Computed values

cinnabar-type HgSe
functional: r²SCAN+rVV10
volume: 26.1 Å³/atom
observed: HgSe (F-43m): volume = 28.15 Å³/atom (diffraction)